First-principles data

Ag2Cr2AsS6 (C2/m) was studied in r²SCAN, where its calculated band gap equals 0.69 eV.
K2Ge4O7 (P-3m1) was studied in HSE06, where its calculated band gap equals 4.35 eV.
Within HSE06, Ca2PdPt3As4 (P-4m2) is found to have a calculated band gap of 0.00 eV.
TaNb2In (Cmmm) was studied in r²SCAN, where its calculated band gap equals 0.00 eV.
Sc2Co5B4 (Fmmm) was studied in r²SCAN, where its calculated band gap equals 0.00 eV.
Within HSE06, Ba3AlO4F (Pnma) is found to have a calculated band gap of 5.76 eV.
Within r2SCAN+rVV10, Cs2PuO5 (P4/mmm) is found to have a calculated band gap of 0.45 eV.
Hf3ZrN4 (P63/mmc) was studied in HSE06, where its calculated band gap equals 0.00 eV.
AgTe2S4 (C2/m) was studied in HSE06, where its calculated band gap equals 0.18 eV.
Li6CaAmO6 (P-31c) was studied in HSE06, where its calculated band gap equals 2.42 eV.
CrP4O12 (P21) was studied in HSE06, where its calculated band gap equals 1.71 eV.
Within r²SCAN, Ba2MgZn3Sn4 (P-4m2) is found to have a calculated band gap of 0.00 eV.
Na2YOsO6 (P21/c) was studied in HSE06, where its calculated band gap equals 0.56 eV.
When SrTi0.8Zr0.2O3 (alloy, Pm-3m) is measured, the band gap is 3.19 eV (nanostructure, UV-visible absorption onset). Within HSE06, Sr5ZrTi4O15 (Cmmm) is found to have a calculated band gap of 3.48 eV.
AgInUTe3 (Cmcm) was studied in r2SCAN+rVV10, where its calculated band gap equals 0.00 eV.
Fr2LiCeI6 (Fm-3m) was studied in HSE06, where its calculated band gap equals 4.06 eV.